DFT results

## ScTiPd3Au4 [Cm]
HSE12 results
volume: 16.4 Å³/atom

## ordered Hf1.5Zr0.5IrGa3 [R3m]
PBEsol results
volume: 16.2 Å³/atom

## Sc10CoNi [P-1]
PBEsol results
volume: 20.7 Å³/atom

## Cu12AlAg3 [Immm]
PET-OMAD-S (machine-learned potential) results
volume: 12.5 Å³/atom

## Cu2HgPbS3Se [Cm]
PBEsol results
volume: 22.5 Å³/atom

## AuCu2 [I4/mmm]
PBEsol results
volume: 13.3 Å³/atom

## Au4Bi4O4Se3S [Imm2]
SevenNet-l3i5 (machine-learned potential) results
volume: 19.5 Å³/atom

## MnFe2Ni3 [C2/m]
PBEsol results
remark: doubtful
volume: 10.7 Å³/atom

## LaTa2Ru3 [P4/mmm]
PET-OMAD-S (machine-learned potential) results
volume: 17.5 Å³/atom

## Ta2Ti3C5 [Immm]
PET-OMAD-S (machine-learned potential) results
volume: 10.3 Å³/atom

## BaSnNb2O8 [C2/m]
PBEsol results
volume: 17.2 Å³/atom

## D024 ZrPd3
EAM (force field) results
volume: 17.1 Å³/atom
expt.: volume = 15.74 Å³/atom (diffraction)